Compound; Symmetry; System; measured; Method; Remark; Result
monoclinic Rb2CdSbH(010) slab; P2_1/m, monoclinic; d_slab = 9.4 Å; -; r²SCAN+SOC; -; CBM depth below vacuum 1.6 eV
antifluorite potassium polonide(111) slab; -; d_slab = 4.8 Å; -; DFT (PBEsol); -; surface energy σ 0.1 J m-2
AgCuAl3; P-3m1; In substituting for Ag, 1 in 8; -; r2SCAN meta-GGA; -; ΔE_sub 1.7 eV
MgCu2SiS3Se; Cm; -; -; HSE06 hybrid DFT; -; "theoretical largest spacing between adjacent energy levels near the Fermi level 2.676 eV; theoretical energy gap between occupied and unoccupied states 2.676 eV"
rhombohedral In5N3As2(11-20) slab; R-3m, rhombohedral; d_slab = 6.9 Å; -; r²SCAN+D4; -; electronic density of states near the Fermi level (within about 0.2 eV) 0.235 states/eV per atom
orthorhombic MnAu2; Pnma, orthorhombic; -; MnAu2 (tetragonal, I4/mmm): ordered moment 3.04 μB (for Mn, 290 K); DFT (PBEsol); -; "electronic density of states near the Fermi level (within about 0.4 eV) 0.543 states/eV per atom; maximum site-projected spin moment 3.939 μ_B"
tetragonal Rb4OBr2(100) slab; I4/mmm, tetragonal; d_slab = 8.1 Å; -; HSE06 hybrid DFT; -; "average nearest-neighbor distance 2.931 Å; film thickness t from the outermost nuclear positions 6.109 Å; separation of the closest pair of atoms 2.667 Å"
tetragonal lithium peroxide (LiO); P4_2/mnm, tetragonal; -; LiO (P63/mmc): optical gap 3.0 eV (powder, 295 K, UV/Vis diffuse reflectance); HSE06 hybrid DFT; -; theoretical VBM–CBM gap 5.5 eV
α-cristobalite germania(101) slab; -; d_slab = 4.1 Å; -; DFT (PBEsol); -; surface energy σ 0.3 J m-2
tetragonal ScZrRuGa(110) slab; P4mm, tetragonal; d_slab = 11.5 Å; -; r2SCAN meta-GGA; -; E_vac − EF 4.2 eV
monoclinic ZrRuSi; Cc, monoclinic; neutral Ru on the Zr site (11-fold site), calculated in a cell of 36 atoms; -; DFT (PBEsol); doubtful: the average over energy may be far from the value at the Fermi level itself, and can even change the other way; electronic density of states near the Fermi level (within about 0.4 eV) 0.459 states/eV per atom
tetragonal MnFeSi2; P4/mmm, tetragonal; neutral Si on the Fe site, 32-atom host supercell, chemical potentials taken from the elemental phases; -; SCAN+rVV10; doubtful: it includes the strain energy of another functional's geometry; formation energy E_f 2.4 eV
triclinic NaLiMnS2; P1, triclinic; neutral Li on the Na site, calculated in a cell of 30 atoms; -; r2SCAN meta-GGA; -; "net spin magnetisation per cell 0.000 μ_B; maximum site-projected spin moment 4.304 μ_B"
monoclinic W2STe3; Pm, monoclinic; -; -; r²SCAN+D3(BJ); -; mean layer spacing 7.088 Å
monoclinic MoNbAs3; C2/m, monoclinic; -; -; DFT (PBEsol); -; electronic density of states near the Fermi level (within about 0.4 eV) 0.460 states/eV per atom
orthorhombic Mo5WGe6Si6; Amm2, orthorhombic; -; -; HSE06 hybrid DFT; doubtful: it includes the strain energy of another functional's geometry; mixing energy relative to WGeSi and MoGeSi in the Fmm2 structure -0.953 meV atom⁻¹